DFT results

Task: estimate the GGA-PBEsol result for TiO2-II (Pbcn) (uniaxial [001] strain of +0.5%).
Answer: cell parameter a 4.528 Å, b 5.488 Å, unit-cell parameter c 4.903 Å, crystal density 4.353 g/cm^3, mean distance to the closest neighbouring atom 1.869 Å and shortest Ti–X distance (X in the first shell) 1.869 Å
In the lab, TiO2 (Pbcn) shows a = 4.531, b = 5.501, c = 4.906 Å (powder, on the paper's own axes). In the lab, unstrained TiO2 (TiO2 II (α-PbO2 type), Pbcn) shows a density of 4.329 g/cm³.

Q: What does GGA-PBE give for rhombohedral Li3AgSe2 (R-3m) (remark: doubtful)?
A: The CBM effective mass is 0.19 m0.

Task: estimate the r²SCAN result for tetragonal AgPdMg2 (P4/mmm).
Answer: lowest optical phonon frequency at Γ (imaginary shown as negative) 99.11 cm⁻¹

Q: What does GGA-PBEsol give for cubic ordered W3Ga0.5Al0.5 (Pm-3) (uniaxial [110] strain of -1.2%)?
A: The crystal density is 16.46 g/cm^3, the mean distance to the closest neighbouring atom is 2.539 Å, the shortest Ga–X distance (X in the first shell) is 2.744 Å, the longest Ga–neighbour distance in the first coordination sphere is 2.778 Å and the average strain perpendicular to the loading direction is 0.356 %.

Q: What does WC give for trigonal GaAlSbBi (P3m1) (under biaxial strain of +0.75% in the (0001) plane)?
A: The calculated energy gap is 0.00 eV.

Task: estimate the GGA-PBE result for monoclinic Sn3Cd3Ba2Li2 (Cm).
Answer: near-Fermi-level density of states (DOS, window half-width ≈ 0.2 eV) 0.459 states/eV per atom

Task: estimate the GGA-PBE result for hexagonal Cd5Cu2 (P6_3/mmc) (uniaxial [0001] strain of +1.5%).
Answer: calculated energy gap 0.00 eV

Task: estimate the LDA result for orthorhombic WMg (Cmmm) (under biaxial strain of +1.5% in the (001) plane) (remark: without LO-TO splitting).
Answer: highest optical phonon frequency at Γ 293 cm⁻¹

Q: What does revPBE+D3(BJ) give for orthorhombic ordered Sn0.5Ge0.25Si0.25 (Pmm2) ((100) plane strained biaxially by +1.5%, remaining dimensions unchanged)?
A: The near-Fermi-level density of states (DOS, window half-width ≈ 0.2 eV) is 0.062 states/eV per atom.

Q: What does MEAM (force field) give for orthorhombic NiMn (Amm2) (uniaxial [010] strain of +3%, laterally clamped)?
A: The total energy per atom referenced to zero strain is 7.589 meV per atom and the uniaxial stress σ (positive in tension) is 6.550 GPa.

Task: estimate the GGA-PBEsol result for tetragonal MgCuRbF4 (P4/mmm).
Answer: lowest optical phonon frequency at Γ (imaginary shown as negative) -56.60 cm⁻¹

Q: What does GGA-PBE give for orthorhombic Ti2SrBaO6 (Cmmm) (at the lattice parameters of BaSrHf2O6)?
A: The calculated energy gap is 1.50 eV.
Measurements on Ba0.5Sr0.5TiO3 (alloy, Pm-3m) find an optical gap of 3.05 eV (film, spin-coated at 5500 rpm on Si(100), annealed 850 C, reflectance Tauc plot).

Task: estimate the vdW-DF-cx result for trigonal GeSc4Te7 (P-3m1) ((0001) plane strained biaxially by +1.6%, remaining dimensions unchanged).
Answer: calculated Eg (direct) 1.017 eV

Task: estimate the GGA-PBEsol result for trigonal Co5Ni4Mn (P3m1) (uniaxial [1-100] strain of +1.5%).
Answer: calculated energy gap 0.00 eV

Task: estimate the rSCAN result for orthorhombic Nb2Hf3Ti2C7 (Imm2) (at a pressure of 20 GPa).
Answer: near-Fermi-level density of states (DOS, window half-width ≈ 0.4 eV) 0.215 states/eV per atom

Task: estimate the PBE+D3(BJ) result for trigonal MoSTe (P-3m1) ((0001) plane strained biaxially by +3%, remaining dimensions unchanged).
Answer: mean distance to the closest neighbouring atom 2.538 Å, shortest S–X distance (X in the first shell) 2.447 Å and longest S–neighbour distance in the first coordination sphere 2.447 Å

Q: What does PET-OMAD-S (machine-learned potential) give for β-Si3N4?
A: The structural energy difference relative to the P31c form is 2.98 meV per atom.

Q: What does MS2 give for AlN (under biaxial strain of -0.5% in the (10-10) plane)?
A: The CBM effective mass is 0.29 m0.

Task: estimate the GW (G₀W₀@PBE) result for NaCl.
Answer: calculated Eg (direct) 8.143 eV
As measured, it has an optical gap of 7.9 eV (lowest absorption peak).

Q: What does GGA-PBEsol give for orthorhombic W5Nb (Cmmm)?
A: The near-Fermi-level density of states (DOS, window half-width ≈ 0.2 eV) is 0.387 states/eV per atom.

Task: estimate the SevenNet-0+D3(BJ) (machine-learned potential) result for CdI2-type SnSe2 (under biaxial strain of -3% in the (0001) plane) (remark: without LO-TO splitting).
Answer: highest optical phonon frequency at Γ 207 cm⁻¹

Task: estimate the GFN1-xTB (tight binding) result for dhcp Pd (P6_3/mmc).
Answer: Hill shear modulus 13.02 GPa, Hill Young's modulus EH 37.94 GPa, elastic stiffness constant C11 164.5 GPa, elastic stiffness constant C12 149.0 GPa, elastic stiffness constant C13 130.5 GPa and elastic stiffness constant C33 185.6 GPa
Experimentally, Pd (Fm-3m) has a Young's modulus of 124 GPa (298 K). Experimentally, Pd (fcc, Fm-3m) has a shear modulus of 43.6 GPa (298 K, annealed).

Task: estimate the MACE-MPA-0 (machine-learned potential) result for tetragonal PbTiBa2O6 (P4/mmm).
Answer: Hill shear modulus 69.61 GPa, Hill Young's modulus EH 175.7 GPa, elastic stiffness constant C11 218.3 GPa, elastic stiffness constant C12 74.50 GPa, elastic stiffness constant C13 74.48 GPa and elastic stiffness constant C33 225.0 GPa

Task: estimate the r²SCAN result for MnRu2Ge (Fm-3m) (remark: not the ground state).
Answer: atomic volume 13.3 Å3/atom

Task: estimate the GGA-PBEsol result for orthorhombic Nb2Se5 (Pmm2).
Answer: crystal density 5.396 g/cm^3, mean distance to the closest neighbouring atom 2.455 Å, cell parameter a 4.862 Å, b 9.288 Å, unit-cell parameter c 7.915 Å and d_avg (Se site to first-shell neighbours) 2.513 Å

Q: What does r²SCAN give for rhombohedral ordered Ge0.25Si0.75 (R3m) (under biaxial strain of -1% in the (0001) plane)?
A: The lowest optical phonon frequency at Γ (imaginary shown as negative) is 100.6 cm⁻¹.

Task: estimate the GGA-PBE result for trigonal NbHf2N3 (P-3m1).
Answer: ρλ figure of merit for c-axis transport 9.833 10⁻¹⁶ Ω m²

Q: What does r2SCAN+rVV10 give for orthorhombic Si5CGe4 (Imm2) (under biaxial strain of +1% in the (001) plane)?
A: The total energy per atom referenced to zero strain is 2.120 meV per atom and the mean in-plane stress σ∥ (positive = tensile) is 1.811 GPa.

Task: estimate the GGA-PBE result for WC-type NbN (P-6m2) (remark: without LO-TO splitting).
Answer: highest optical phonon frequency at Γ 520 cm⁻¹

Q: What does GGA-PBEsol give for monoclinic Pt5Si6 (C2/c) (at a pressure of 6 GPa)?
A: The near-Fermi-level density of states (DOS, window half-width ≈ 0.4 eV) is 0.317 states/eV per atom.

Task: estimate the r²SCAN result for CsScMo2O8 (P-3m1) (+1% uniaxial strain along [1-100], other dimensions held).
Answer: total energy per atom referenced to zero strain 0.527 meV per atom and uniaxial stress σ (positive in tension) 0.863 GPa

Q: What does PET-OMat-S (machine-learned potential) give for rhombohedral Ag5Ge2 (R-3m) ((10-10) plane strained biaxially by +1%, remaining dimensions unchanged)?
A: The total energy per atom referenced to zero strain is 1.791 meV per atom and the mean in-plane stress σ∥ (positive = tensile) is 1.436 GPa.